- Mn4GaC2As (P-6m2, #187): mTASK total magnetic moment per atom 1.41 μB/atom
- PuB12 (Fm-3m, #225): HSE06 total magnetic moment per atom 0.36 μB/atom
- MnTeS2 (R-3m, #166), +2% biaxial strain in (0001), no Poisson relaxation: LDA total magnetic moment per atom 0.49 μB/atom
- CoPt7 (I4/mmm, #139), (001) in-plane biaxial strain of +0.8%: GGA-PBEsol total magnetic moment per atom 0.45 μB/atom
- Pu4BiPb3 (Pm-3m, #221): v2-sregTM (remark: not the ground state) total magnetic moment per atom 2.62 μB/atom
- Fe2Pt7 (Fmmm, #69): SCAN+rVV10 total magnetic moment per atom 0.98 μB/atom
- CuMoO4 (Cmcm), +0.8% uniaxial strain along [100]: HLE16 total magnetic moment per atom 0.17 μB/atom
- Co5Al (P-62m, #189): LDA total magnetic moment per atom 1.02 μB/atom
- Co2NiAgAl4 (Pmm2, #25): LDA total magnetic moment per atom 0.00 μB/atom
- C4H12Br4FeAs (F-43m): r²SCAN+D3(BJ) total magnetic moment per atom 0.23 μB/atom
- CoNi3 (P-6m2, #187), (0001) in-plane biaxial strain of +1.5%: HSE06 total magnetic moment per atom 1.11 μB/atom [measured: unstrained CoNi3 (Fm-3m): saturation moment per atom = 0.9 μB (extrapolated to 0 K and infinite field, magnetic induction)]
- D019 Fe3Ga, +2% strain along [0001], no Poisson relaxation: GGA-PBEsol total magnetic moment per atom 1.63 μB/atom
- VAg3 (I4/mmm, #139): HSE06 (remark: not the ground state) total magnetic moment per atom 0.90 μB/atom
- PbMn2F6 (P-31m, #162), constrained to the PbCo2F6 lattice: WC total magnetic moment per atom 1.11 μB/atom
- NaCrSe2 (P-3m1, #164), P = 4.5 GPa: GGA-PBEsol total magnetic moment per atom 0.75 μB/atom [measured: NaCrSe2 (R-3m) at ambient pressure: saturation moment per atom = 0.75 μB (single crystal, in a saturating field, 2 K, SQUID magnetometry)]
- Mn2GeBr6 (P-31c, #163): r²SCAN total magnetic moment per atom 1.11 μB/atom
- MnFe2Pd2Ni7 (Pmm2), -3% biaxial strain in the (001) plane: GGA-PBEsol total magnetic moment per atom 1.16 μB/atom
- Co3Pd2Fe3 (P3m1): HSE12s total magnetic moment per atom 2.04 μB/atom
- Mn3FeHg2Al2 (Fmmm, #69): HSE06 total magnetic moment per atom 1.84 μB/atom
- Cs4CrS4 (I-42m, #121): HSE06 total magnetic moment per atom 0.22 μB/atom
- Ca2CrO4 (I4/mmm, #139), shear strain of +4.5% between the [110] and [001] directions: r²SCAN total magnetic moment per atom 0.29 μB/atom
- V4Ru3Co (P4/mmm): GGA-PBEsol total magnetic moment per atom 0.17 μB/atom
- Sc2CoCrO6 (R-3): GGA-PBEsol total magnetic moment per atom 0.30 μB/atom
- Tb6FeBi2 (P-62m, #189): GGA-PBEsol (remark: doubtful) total magnetic moment per atom 3.98 μB/atom